* Ti2Ni5 [R-3m]: EAM (force field) lowest optical phonon at the zone centre (negative if imaginary) 50.40 cm⁻¹
* Nb3Si5C8 [P3m1]: PBEsol density of states within about 0.4 eV of the Fermi level 0.354 states/eV per atom
* Ca2LuPt7P3 [I-4m2]: HSEsol density of states within about 0.4 eV of the Fermi level 0.235 states/eV per atom
* Sn2BiSbTe5 [P1], P1 order with 67% unlike pairs: Hartree-Fock (remark: doubtful: it includes the strain energy of another functional's geometry) energy relative to the Cm order 24.32 meV/atom
* RhAgPtNiAl4 [Pmmm]: PBEsol energy of formation -0.68 eV per atom
* C12H12S4 [P21/c], at 8 gigapascals: LDA (remark: doubtful: the cell isn't fully relaxed) volume 7.5 Å³ per atom [expt.: C12H12S4 (P21/c) at ambient pressure: volume = 10.66 Å³/atom (296 K, diffraction)]
* CaIn2Bi [P4/mmm]: WC density of states within about 0.2 eV of the Fermi level 0.444 states/eV per atom
* Sc2CuGa3 [P3m1]: HSE06 lowest optical phonon at the zone centre (negative if imaginary) 119.9 cm⁻¹
* Cd2SeTe [P3m1], +3% shear deformation between [0001] and [11-20]: HSE06 mean distance to the nearest neighbour 2.707 Å, shortest distance from Te to its first shell of neighbours 2.796 Å, longest distance from Te to its first shell of neighbours 2.846 Å
* Ru3GaGe2 [P-6m2]: PBEsol density of states within about 0.4 eV of the Fermi level 1.201 states/eV per atom, energy relative to the P6/mmm order with 60% unlike pairs 82.20 meV/atom
* CaLaNi2Pb2 [P-3m1]: HSE06 density of states within about 0.2 eV of the Fermi level 0.546 states/eV per atom
* MgRhCo2C [P4/mmm], under biaxial strain of +1.5% in the (001) plane: PBEsol net moment 0.20 μB per atom
* Sc4ZrN [C2/c]: MACE-MPA-0 (machine-learned potential) shear modulus (Hill average) 44.87 GPa, Young's modulus (Hill average) 111.5 GPa, Poisson's ratio (Hill average) 0.243, longitudinal speed of sound in a polycrystal 5.779 km/s, transverse speed of sound in a polycrystal 3.367 km/s, elastic Debye temperature 410.1 K
* Mg7Sn [Fm-3m], +3% biaxial strain in the (001) plane: r²SCAN volume 22.9 Å³ per atom
* Al5InP2As4 [P3m1], uniaxial strain ∥ [1-100]: +1%: TM volume 22.7 Å³ per atom
* Hf3S4Te2 [P-3m1]: rev-vdW-DF2 density of states within about 0.2 eV of the Fermi level 0.263 states/eV per atom
* NiAuSn8 [C222], under biaxial strain of -3% in the (001) plane: r²SCAN longest distance from Sn to its first shell of neighbours 3.307 Å, strain normal to the (001) plane 1.698 %
* Ca2MgSi2S7 [P-421m]: r²SCAN hole mass (harmonic mean over directions) 2.912 m_e, median energy of the optical transitions 7.158 eV
* RbMnP [P4/nmm]: LDA volume 25.2 Å³ per atom
* CV2 [P-3m1], +1% biaxial strain in the (11-20) plane: PET-OMAD-S (machine-learned potential) energy relative to the unstrained cell 3.168 meV/atom, mean in-plane stress, positive in tension 4.641 GPa
* RhCu7 [P-6m2], at 2.5 gigapascals: r²SCAN density of states within about 0.2 eV of the Fermi level 0.369 states/eV per atom
* Sc2Sb4O8BrCl [I4/mmm]: r²SCAN density 5.663 g/cm³, mean distance to the nearest neighbour 2.297 Å, lattice constant a 5.217 Å, lattice constant c 17.68 Å, mean distance from the Sc site to its 8 nearest neighbours 2.253 Å
* Ga4TaNb3O16 [C2], uniaxial strain ∥ [001]: -3.6%: r²SCAN volume 10.4 Å³ per atom
* Cs2CaZn2S4 [C2/m], -1% uniaxial strain along [010]: PBEsol mean electron mass 0.28 electron masses